First-principles data

| Crystal | Space group | System | Functional | Remark | Result | observed |
|---|---|---|---|---|---|---|
| InBNP | P3m1, trigonal | in the unit cell of GaBNP | DFT-HSE06 | - | computed electronic band gap 1.20 eV | - |
| Ga3As2N | - | 2D form, in the unit cell of Ga3P2N | DFT (LDA) | - | directionally averaged hole effective mass (harmonic mean) 0.515 m₀ | - |
| fcc copper | - | - | GFN1-xTB (tight binding) | - | arithmetic mean of the Voigt and Reuss shear moduli 17.83 GPa; Hill-averaged Young's modulus 49.42 GPa; elastic stiffness coefficient c11 86.67 GPa; elastic stiffness coefficient c12 64.82 GPa; elastic stiffness coefficient c44 24.75 GPa; VRH Poisson's ratio 0.386 | shear modulus = 45 GPa (approximate), Young's modulus = 125 GPa (annealed), C11 = 168 GPa (fcc, single crystal, 298 K), C12 = 121.4 GPa (single crystal, 300 K), C44 = 75 GPa (single crystal, 300 K), Poisson's ratio = 0.35 (fcc, 293 K) |
| HfVO4 | I-4m2, tetragonal | relaxed from F222 | DFT-PBEsol | - | net magnetization 0.17 Bohr magnetons per atom | - |
| WAlN2 | P3m1, trigonal | under biaxial strain of -1.2% in the (0001) plane | PW91 | - | density of states within about 0.2 eV of the Fermi energy 0.658 states/eV per atom; Fermi-surface average of vF 2.427 10⁵ m/s | - |
| FeF2 | P42/mnm | - | DFT-PBEsol | - | B0 109 GPa | bulk modulus = 99.6 GPa (rutile, isothermal, converted from adiabatic, ultrasonic) |
| WMoP2As2 | Cm, monoclinic | under biaxial strain of +2% in the (100) plane | DFT-PBEsol | - | average volume per atom 16.1 Å³/atom | - |
| CaMg2As2 | P-3m1, trigonal | - | DFT-PBE | - | elastic stiffness coefficient c33 85.76 GPa; elastic stiffness coefficient c44 38.26 GPa; VRH Poisson's ratio 0.211; aggregate compressional wave velocity VP 5.418 km s⁻¹; transverse elastic wave velocity in the polycrystal 3.278 km s⁻¹; ΘD (elastic) 375.4 K | - |
| Cu2TaNbO6 | R3, rhombohedral | - | DFT-PBEsol | doubtful: it includes the strain energy of another functional's geometry | formation energy from the elements -1.99 eV atom⁻¹ | - |
| KScPb2O6 | Amm2 | at 4 GPa | DFT-PBEsol | - | computed electronic band gap 0.00 eV | - |
| Mo2SSe3 | - | 2D form, +3% uniaxial strain along the shortest lattice vector | DFT-PBE | doubtful | ionisation energy 5.34 eV | - |
| Ga3AlN3P | P3m1, trigonal | under biaxial strain of +1.5% in the (0001) plane | DFT-PBE | - | a-axis lattice constant 3.412 Å; c-axis length 11.09 Å; ρ_calc 4.592 g cm⁻³; average nearest-neighbor distance ⟨dNN⟩ 1.999 Å; d_min(N–first shell) 1.897 Å; distance from N to its farthest first-shell neighbor 2.059 Å | - |
| CdSe | Fm-3m | - | DFT-PBEsol | - | VRH Poisson's ratio 0.314; aggregate compressional wave velocity VP 3.980 km s⁻¹; transverse elastic wave velocity in the polycrystal 2.073 km s⁻¹; ΘD (elastic) 245.6 K | CdSe (P63mc): Poisson's ratio = 0.37, longitudinal speed of sound = 3.57 km/s (single crystal, low temperature, resonant Brillouin scattering), transverse speed of sound = 1.622 km/s (polycrystal, 295 K, ultrasonic pulse-echo), Debye temperature = 181 K |
| AlB5As6 | Amm2, orthorhombic | - | GFN1-xTB (tight binding) | - | average volume per atom 18.1 Å³/atom | - |
| Al2NP | R3m, rhombohedral | Pm ordered phase, 50% dissimilar pairs | DFT-r2SCAN | - | density of states within about 0.4 eV of the Fermi energy 0.049 states/eV per atom | - |
| AuAlTe2 | P-6m2, hexagonal | at 2 GPa | DFT-PBE | - | computed electronic band gap 0.00 eV | - |
| InGaAl2N4 | Pm, monoclinic | under biaxial strain of -2.4% in the (010) plane | DFT-PBEsol | - | average volume per atom 11.5 Å³/atom | - |
| HfSnSi2O8 | Immm, orthorhombic | - | DFT-PBEsol | - | computed smallest valence-to-conduction band gap at the same k-point 2.516 eV | - |
| PbSnO3 | R3m | - | WC | - | average volume per atom 14.1 Å³/atom | PbSnO3 (Fd-3m): volume = 15.39 Å³/atom (diffraction) |
| Ge2SSe | Pmn2_1, orthorhombic | - | DFT-r2SCAN | - | CBM effective mass 0.28 m₀ | - |
| strontium subnitride (Sr2N) | R-3m, rhombohedral | - | revPBE | - | density of states within about 0.2 eV of the Fermi energy 0.318 states/eV per atom; Fermi-surface average of vF 4.719 10⁵ m/s | - |
| NaLiGa2Se4 | C2221 | - | PET-OMat-S (machine-learned potential) | - | average volume per atom 27.0 Å³/atom | - |
| Sb2STe2 | R3m | +1% biaxial strain in the (0001) plane | HSE06@PBE | - | computed smallest valence-to-conduction band gap at the same k-point 0.556 eV | - |
| LuF3 | P-3m1 | at 12 GPa | HSE06@PBE | - | computed electronic band gap 10.11 eV | - |
| Fe3Ni | Pm-3m, cubic | in the unit cell of Fe3Pt | DFT-PBEsol | doubtful | Fermi-surface average of vF 2.487 10⁵ m/s | - |
| In5PAs2Sb2 | Cm, monoclinic | - | PET-OMat-S (machine-learned potential) | - | frequency of the lowest Γ-point optical mode (negative values denote imaginary frequencies) 37.25 cm⁻¹ | - |
| hcp cadmium metal | - | - | DFT-PBEsol | - | frequency of the lowest Γ-point optical mode (negative values denote imaginary frequencies) 36.84 cm⁻¹ | - |
| tetragonal PTO | P4mm, tetragonal | under biaxial strain of +1.6% in the (001) plane | DFT-PBE | doubtful: it relaxed to a cell whose proportions differ from the given one's by over 8% | average volume per atom 14.0 Å³/atom | unstrained PbTiO3 (P4mm): volume = 12.68 Å³/atom (298 K, diffraction) |
| SnGeSi2O8 | Imm2 | +1.2% biaxial strain in the (100) plane | DFT-PBEsol | - | distance from Ge to its farthest first-shell neighbor 1.950 Å; relative change in the (100) interplanar spacing -0.476 % | - |
| Er6Ni2Ga | Immm | - | DFT-PBE | - | a-axis lattice constant 9.169 Å; length of lattice vector b 9.448 Å; c-axis length 9.851 Å | - |
| GaYBN3 | P3m1, trigonal | - | SevenNet-l3i5 (machine-learned potential) | - | average volume per atom 11.9 Å³/atom | - |
| CdZn5STe5 | P3m1, trigonal | - | DFT-PBEsol | - | average volume per atom 27.4 Å³/atom | - |